Computed values

Compound, Symmetry, Case, Functional, Remark, Calculated band gap [eV], measured
GeSi₃C₄, Pmm2, -2% equibiaxial strain in (001), GFN1-xTB (tight binding), doubtful: it relaxed to a cell whose proportions differ from the given one's by over 8%, 0.00, -
YIn₂GaO₆, R3, -, HSE06@PBE, -, 3.43, -
CsTlBrF₂, Imm2, -, HSE06@PBE, -, 3.34, -
VPt₂S₆, -, two-dimensional structure, vdW-DF-cx, -, 0.00, -
Hf₂GeSiO₈, Pm, -, HSE06@PBE, -, 4.46, -
GaAlN₂O₈, C2, -, GW (G0W0@PBE), -, 7.00, -
Ta₂WN₃, P6̄, uniaxially strained by -2.25% along [0001], GGA-PBE, -, 0.00, -
MnZrO₃, R3̄, -, HSE, -, 4.35, -
cotunnite HfO2, Pnma, -1% biaxial strain in the (010) plane, HSE06@PBE, -, 5.35, "unstrained HfO2 (monoclinic, P21/c): band gap 5.31 eV (powder, 300 K, diffuse reflectance)"
BaSrHfZrO₆, P4₂/mmc, -, optB88-vdW, -, 3.42, -
Fe₃CoPtNi, P4mm, -, GGA-PBEsol, -, 0.00, -
rock-salt BaS, -, at 1.5 GPa, PBEsol0, -, 3.83, "BaS (rock salt, Fm-3m) at ambient pressure: band gap 3.8 eV"
WReS₄, P2₁/m, -, LAK, -, 0.00, -
Bi₂O₂Se, R3m, -, r2SCAN+rVV10, -, 1.45, -
ScTaO4, Cmc21, at 3 GPa, GGA-PBE, -, 3.79, -
TaSnS₃Te, P3m1, -, r²SCAN, -, 0.00, -
Be3MgO4, Amm2, -, HSEsol, -, 6.83, -
Cd₄SeTe₃, Cm, -1.2% equibiaxial strain in (100), HSE06@PBE, -, 1.12, -
Ge3Si3N8, Cc, +1% biaxial strain in the (001) plane, GLLB-SC, -, 4.84, -
Ge₈SSe₇, Cm, uniaxially strained by -1.5% along [010], HSE06@PBE, -, 1.30, -
Mg₄SSeTe₂, P3m1, -, GGA-PBE, -, 1.67, -
In₂GaYN₄, Pm, uniaxially strained by +2% along [001], HSE06@PBE, -, 1.57, -
WN₂, P6̄m2, uniaxially strained by +2% along [11̄00], HSE, -, 1.60, -
NbWS₃Te, P3m1, +3% equibiaxial strain in (0001), r2SCAN+rVV10, -, 0.00, -
InAlP2, R3m, -2.4% uniaxial strain along [11-20], DFT-LDA, -, 0.86, "Al0.5In0.5P (alloy, F-43m): smallest direct gap 2.69 eV (film, 5 K)"
GeSi₅N₈, Pm, +1.5% equibiaxial strain in (010), GGA-PBEsol, -, 3.82, -
wurtzite ZnO, -, "+3% (0001) biaxial strain, out-of-plane dimension fixed", GW (G0W0@PBE), -, 1.88, "unstrained ZnO (wurtzite, P63mc): band gap 3.2 eV"
3R-MoS₂, R3m, -, r²SCAN, -, 0.88, -
gamma-Si3N4, Fd-3m, -, HSE06@PBE, -, 4.75, "band gap 4.85 eV (powder, soft X-ray emission and absorption)"
cubic PbHfO₃, -, starting from the Pm-3m structure, HSE, -, 3.50, "PbHfO3 (perovskite, Pbam): band gap 3.4 eV (optical measurement)"
alpha-quartz SiO2, P3121, -, HSE, -, 7.67, "band gap 9.0 eV (quartz, approximate)"
MoNbSe₄, P6̄m2, +1.6% equibiaxial strain in (0001), GFN1-xTB (tight binding), -, 0.00, -